In2PBr [Pmn21, no. 31] / PW91 / calculated energy gap: 0.24 eV
LiBi [P4/mmm] / GGA-PBE / N(E) within ~0.2 eV of E_F: 0.336 states/eV per atom / average Fermi velocity: 12.61 10⁵ m/s / direction-averaged Drude plasma frequency: 8.271 eV / unscreened plasma energy in the basal plane: 9.280 eV / Drude ħω_p (c-axis component): 5.743 eV / product of resistivity and electron mean free path, averaged over directions: 10.15 10⁻¹⁶ Ω m²
lithium tantalum niobium oxide (Li2TaNbO6) [C2, no. 5] / r²SCAN (remark: doubtful) / hole effective mass m_h* harmonically averaged over directions: 1.520 m_e
yttrium indium gallium oxide (Y2InGaO6) [P-6m2, no. 187] / MACE-MPA-0 (machine-learned potential) / mean atomic volume: 13.7 Å³ per atom
Ti7NiSi8 [Pm], -0.75% biaxial strain in the (001) plane / GGA-PBEsol / N(E) within ~0.4 eV of E_F: 0.558 states/eV per atom / strain energy: 1.620 meV per atom / mean in-plane stress σ_∥ (positive = tensile): -2.078 GPa
silver tantalate (AgTaO3) [R-3c, no. 167], uniaxial [0001] strain of +1.5% / GGA-PBEsol (remark: without LO-TO splitting) / maximum zone-center phonon frequency (no LO-TO splitting): 897 cm⁻¹
WC-type vanadium nitride / GGA-PBE / average Fermi velocity: 2.496 10⁵ m/s
lead zirconium titanium oxide (Pb3ZrTi2O9) [P4mm, no. 99], -1% biaxial strain parallel to (001) / GGA-PBE / m_e*: 0.81 m_e
3R-tungsten disulfide, -2.4% biaxial strain parallel to (0001) / DFT-LDA / calculated lowest direct bandgap: 2.203 eV [expt.: unstrained WS2 (3R, R3m): smallest direct gap = 2.06 eV (77 K, A exciton transition energy, exciton binding not added)]
Zn6S5Se [P3m1, no. 156] / LAK / hole effective mass m_h* harmonically averaged over directions: 0.505 m_e
NiCu [I41/amd] / GGA-PBE / c-axis resistivity scaling figure of merit (ρ_0λ): 12.70 10⁻¹⁶ Ω m²
corundum-type indium oxide [R-3c, no. 167], -2.4% biaxial strain parallel to (0001) / PBE+D3 (remark: doubtful) / hole effective mass m_h* harmonically averaged over directions: 1.320 m_e
Ca2TiGeAs4 [I-4, no. 82] / PET-OMAD-S (machine-learned potential) / heat of formation: -0.57 eV per atom
In3P2As [Imm2, no. 44] / r²SCAN / hole effective mass m_h* harmonically averaged over directions: 0.129 m_e / VRH shear modulus G: 32.76 GPa / E_VRH: 83.97 GPa / Hill-averaged Poisson ratio: 0.282 / H_V (empirical estimate): 4.946 GPa
Ba2BiTaO6 [P4/mmm], at 16 GPa / PET-OMat-S (machine-learned potential) / mean atomic volume: 14.7 Å³ per atom
tantalum niobium vanadium nitride (TaNbVN3) [Pm, no. 6], -2.4% biaxial strain parallel to (100) / GGA-PBE / N(E) within ~0.4 eV of E_F: 0.152 states/eV per atom / strain energy: 28.39 meV per atom / mean in-plane stress σ_∥ (positive = tensile): -19.09 GPa
Y2ScInN4 [Cm], -2% biaxial strain in the (001) plane / GGA-PBEsol / mean atomic volume: 12.8 Å³ per atom
BiSbSeTe2 [R3m] / PET-OMat-S+D3(BJ) (machine-learned potential) / elastic stiffness c44: 31.27 GPa
Sb2Te3, sheet, -0.5% biaxial strain in its plane / GGA-PBE / mean NN distance: 3.042 Å / thickness between the outermost atoms: 7.437 Å / minimum first-shell coordination distance d_min of Sb: 3.007 Å / longest center-to-vertex distance in the Sb coordination polyhedron: 3.182 Å
hcp vanadium / WC / mean atomic volume: 13.5 Å³ per atom [expt.: V (Im-3m): volume = 13.86 Å³/atom (diffraction)]
ZnGePAs [R3m, no. 160], +1% biaxial strain parallel to (0001) / vdW-DF-cx / calculated energy gap: 0.00 eV
indium gallium aluminum oxide (In2GaAlO6) [Cm, no. 8], +2% equibiaxial strain in (001), other strain components zero / GGA-PBEsol / calculated lowest direct bandgap: 1.374 eV
Ti2CN [R-3m, no. 166], using the Zr2CN cell parameters / GGA-PBEsol / mean NN distance: 2.299 Å / average nearest-neighbor distance at the 6-coordinate Ti site: 2.307 Å
C14 Nb2Co3Si / GGA-PBE / mean atomic volume: 12.9 Å³ per atom